Computed values

[SCAN] B20 PtAl (space group P213), -1.6% uniaxial strain along [001]: calculated bandgap energy = 0.0 eV; vs observed: unstrained PtAl (cubic chiral B20 (FeSi type), P213): band gap 0 eV (metallic, no gap)
[HLE16] Cu1 K1 Mg1 Se2 (space group P2/c, no. 13), fixed KMgCuS2 cell: calculated bandgap energy = 3.5 eV
[mBJ] corundum-type Mg4Ta2O9 (space group P-3c1, no. 165), at 12 GPa: calculated bandgap energy = 5.9 eV
[DFT (PBEsol)] CoNiAl2 (space group Pmma), -1% biaxial strain in the (010) plane: calculated bandgap energy = 0.0 eV
[SCAN] Cd1 Pb1 Sn2 Te4 (space group I4/mmm, no. 139): calculated bandgap energy = 0.0 eV
[DSH] I4 Sr1 V1 (space group P2/m, no. 10): calculated bandgap energy = 5.1 eV
[DD-RSH-CAM] BaCrO4 (space group I41/a), -1.5% uniaxial strain along [100]: calculated bandgap energy = 5.5 eV; vs observed: unstrained BaCrO4 (Pnma): band gap 2.63 eV
[HSE06 hybrid DFT] Cu2 Ge1 S3 (space group Imm2, no. 44), (100) in-plane biaxial strain of +1.5% (remark: doubtful): calculated bandgap energy = 0.8 eV; vs observed: unstrained Cu2 Ge1 S3 (Cc): band gap 1.65 eV (powder, 295 K, quantum-efficiency edge)
[HSE06+D3] C3H5NTe2 (space group P-1, no. 2), at 2 GPa: calculated bandgap energy = 2.6 eV
[HSE06 hybrid DFT] ordered NbS0.5Se0.5Te (space group P3m1, no. 156), ordered, space group P3m1, 0% unlike pairs: calculated bandgap energy = 0.0 eV
[HSE06 hybrid DFT] Bi1 Fe1 O6 Pb2 (space group Fm-3m, no. 225) (remark: doubtful): calculated bandgap energy = 1.2 eV
[DFT (PBEsol)] Ca1 Ge2 Mn1 Ru1 (space group I-4m2, no. 119), 120° magnetic spiral: calculated bandgap energy = 0.0 eV
[r2SCAN meta-GGA] B1 Fe1 (space group I4_1/amd, no. 141), at 10 GPa: calculated bandgap energy = 0.0 eV; vs observed: B1 Fe1 (Pnma) at ambient pressure: band gap 0 eV (a metal, no gap)
[OFR2] Sr2CaAl7 (space group P-4m2): calculated bandgap energy = 0.0 eV
[HSE06 hybrid DFT] Sr3NiN2O (space group P4/mmm), +0.75% biaxial strain in the (001) plane: calculated bandgap energy = 2.5 eV
[PBE0@PBE] BiBr3 (space group P21/c), +1% uniaxial strain along [010], other dimensions held: calculated bandgap energy = 4.1 eV